Simulation summary

[r2SCAN+D3(BJ)] MgSnO3 [P21/m], +1.5% biaxial strain in the (001) plane: a-axis lattice constant = 5.779 Å, b lattice parameter = 3.281 Å, c = 7.749 Å, density = 4.595 g/cm³, mean NN distance = 1.970 Å, shortest O–neighbor distance in the first coordination shell = 1.943 Å
[r2SCAN] GaTi5 [Cmmm, orthorhombic], +2% [001] uniaxial strain: a-axis lattice constant = 4.007 Å, b lattice parameter = 12.19 Å, c = 4.086 Å, density = 5.142 g/cm³, mean NN distance = 2.842 Å, shortest Ti–neighbor distance in the first coordination shell = 2.833 Å
[r2SCAN] NH4At [Imm2], +1% biaxial strain in the (001) plane: a-axis lattice constant = 5.444 Å, b lattice parameter = 7.501 Å, density = 3.619 g/cm³, mean NN distance = 1.298 Å, shortest At–neighbor distance in the first coordination shell = 2.650 Å, maximum first-shell At–neighbour separation r_max = 2.946 Å
[r2SCAN] PdRuSi2 [P4/mmm, tetragonal]: a-axis lattice constant = 2.918 Å, c = 6.188 Å, density = 8.306 g/cm³, mean NN distance = 2.555 Å
[r2SCAN] MoW4Nb [C2/m, monoclinic]: a-axis lattice constant = 9.547 Å, b lattice parameter = 4.508 Å, c = 5.504 Å, density = 15.84 g/cm³, mean NN distance = 2.747 Å, angle between the a and c axes of the conventional cell = 125.1 deg
[r2SCAN] Cu [Fm-3m]: a-axis lattice constant = 3.576 Å, density = 9.231 g/cm³, mean NN distance = 2.529 Å, minimum nearest-neighbour distance for Cu = 2.529 Å [measured: a = 3.615 Å (291 K, X-ray diffraction), density = 8.93 g/cm³ (fcc)]
[r2SCAN] marcasite iron ditelluride, at a pressure of 3 GPa: a-axis lattice constant = 5.192 Å, b lattice parameter = 6.185 Å, c = 3.839 Å, density = 8.379 g/cm³, mean NN distance = 2.526 Å, shortest Te–neighbor distance in the first coordination shell = 2.526 Å [measured: FeTe2 (Pnnm): a = 5.29, b = 6.27, c = 3.86 Å (on the paper's own axes); FeTe2 (frohbergite, Pnnm) at ambient pressure: density = 8.094 g/cm³ (X-ray)]
[r2SCAN] Zn5S2SeTe2 [R3m]: a-axis lattice constant = 4.061 Å, c = 49.76 Å, density = 5.083 g/cm³, mean NN distance = 2.440 Å
[r2SCAN] TaLaBa2O6 [P2_1/c, monoclinic]: a-axis lattice constant = 6.160 Å, b lattice parameter = 6.099 Å, c = 10.54 Å, density = 7.082 g/cm³, mean NN distance = 2.180 Å, angle between the a and c axes of the conventional cell = 125.2 deg
[r2SCAN] Co3Si [Fm-3m, cubic]: a-axis lattice constant = 5.541 Å, density = 7.999 g/cm³, mean NN distance = 2.399 Å
[r2SCAN] V4WMn [F-43m, cubic]: a-axis lattice constant = 6.935 Å, density = 8.812 g/cm³, mean NN distance = 2.585 Å
[r2SCAN] iron (Fe) [Fm-3m, cubic], at a pressure of 2.5 GPa (remark: doubtful): a-axis lattice constant = 3.403 Å, density = 9.410 g/cm³, mean NN distance = 2.406 Å, shortest Fe–neighbor distance in the first coordination shell = 2.406 Å, maximum first-shell Fe–neighbour separation r_max = 2.406 Å, volume strain εV = -0.778 % [measured: Fe (bcc, Im-3m) at ambient pressure: density = 7.8 g/cm³; Fe (γ, fcc, Fm-3m) at ambient pressure: a = 3.59 Å]